* B1 LiH: r²SCAN magnetic moment 0.0 Bohr magnetons per atom
* Hg2GeSiAs4 (I-4, #82): r2SCAN+rVV10 volume 24 Å^3/atom
* Ga2Mn3O8 (C2/m, #12): HSE06 calculated band gap 3.0 eV
* B2 GaCo (Pm-3m, #221), (110) slab, slab: large: r²SCAN r²SCAN ΔE_ads(H) -0.38 eV, r²SCAN ΔE_ads(S) -1.46 eV, r2SCAN adsorption energy of H relative to that of S 1.07 eV
* Ca2BaI6 (P-31m, #162): r2SCAN+rVV10 bulk modulus B 20 GPa
* NbCuO3 (C2/m, #12), (110) slab: r²SCAN surface energy σ 0.6 J/m²
* InLuO3 (Ibca, #73), carriers: electrons: HSE06 HSE06 electron effective mass along the lightest direction 0.33 m_0, HSE06 electron effective mass along the heaviest direction 0.33 m_0, assured HSE06 electron DOS effective mass 0.32 m_0, HSE06 Fermi surface complexity factor for electrons 1, assured HSE06 conduction-band complexity factor 1, minimum vertical separation between the two lowest conduction bands near the CBM (HSE06) 2.58 eV
* double perovskite PtZnLa2O6: HSE06 calculated min. direct gap 3.40 eV, crystallographic density D_x 8.37 g/cm3, decomposition energy ΔE_d (compound minus competing phases) -25 meV/atom
* GdNa3I2Br4 (C2, #5), (021) slab: r²SCAN surface energy σ 0.2 J/m²
* Mo7W24Si (Fm-3m, #225): r²SCAN shear modulus of elasticity 148 GPa, Young's modulus E 382 GPa
* BiY3O6 (R-3, #148): r2SCANh calculated min. direct gap 3.79 eV, calculated electronic band gap E_g with SOC included 3.36 eV, crystallographic density D_x 6.14 g/cm3, decomposition energy ΔE_d (compound minus competing phases) 99 meV/atom
* orthorhombic LaScO3 (Pnma), (100) surface: r2SCAN+rVV10 electron affinity at the semilocal level 1.77 eV, semi-local DFT ionization potential (IP) 6.27 eV
* K2TiTeO6 (R3): HSE06 volume 15 Å^3/atom
* CdGa4As4S (R3m): r²SCAN magnetic moment 0.0 Bohr magnetons per atom
* scheelite-type ReAgO4, neutral O vacancy (V_O), O-rich: HSE06 E_form 3.5 eV
* Ca2BiFeS5 (Pnma): r2SCAN+rVV10 magnetic moment 0.0 Bohr magnetons per atom
* BaZn2O3 (Immm), gap: HSE06, wavelength: 589, thickness: 500: r2SCAN with independent particles and HSE06's gap, where absorption reaches 1 per μm (remark: by direct transitions alone, 0.62 eV above the indirect gap) threshold energy hν for an absorption coefficient of 1 per micron 3.80 eV
* AgZn15O12S4 (Cm): r²SCAN formation enthalpy -1.3 eV/atom
* TaLa2NaO6 (P21/c, #14), (011) slab: r²SCAN (remark: with the H2O split) ΔE_ads(H2O) at a metal/metalloid cation site -1.75 eV, cation-site adsorption energy of CO relative to that of H2O 1.38 eV
* Ta2Bi2BaO9 (Cmc21, #36): r²SCAN volume 14 Å^3/atom; vs lab value: Ta2Bi2BaO9 (I4/mmm): volume = 14.09 Å³/atom (diffraction)
* Cs2SnAs2Se9 (P21): r²SCAN high-frequency dielectric constant ε_∞ (r2SCAN) 6.24
* Ge3P4 (P-43m): r²SCAN bulk modulus B 64 GPa
* W7Sn8AuO32 (P1, #1): r²SCAN volume 14 Å^3/atom
* WIn2O6 (P212121, #19): HSE06 calculated min. direct gap 4.26 eV, calculated electronic band gap E_g with SOC included 4.23 eV, crystallographic density D_x 7.67 g/cm3, decomposition energy ΔE_d (compound minus competing phases) 41 meV/atom
* WHgO4 (C2/c, #15): r2SCAN+rVV10 shear modulus of elasticity 38 GPa, Young's modulus E 101 GPa
* Y27GeN26 (Fm-3m, #225): r2SCANh (remark: the magnetic order is undecided) largest atomic magnetic moment 0.18 μB, magnetisation μ_0M 0.01 T
* Zn4Pt2La (P42/mnm, #136), (211) slab: r²SCAN vacuum work function 3.9 eV
* Pr3Ni4Ga2 (C2/m): r²SCAN bulk modulus B 92 GPa
* TiBaTeO6 (P-31c, #163): r²SCAN crystallographic density D_x 4.99 g/cm3, decomposition energy ΔE_d (compound minus competing phases) -47 meV/atom, E_coh 5.34 eV/atom
* Hg3O5As (P21/c, #14): r²SCAN crystallographic density D_x 8.76 g/cm3, decomposition energy ΔE_d (compound minus competing phases) -8 meV/atom, E_coh 2.85 eV/atom
* Cu2CrS4 (P-42m): r2SCAN+rVV10 calculated min. direct gap 0.55 eV
* Al7Mg2 (P-31m, #162): r²SCAN calculated band gap 0.0 eV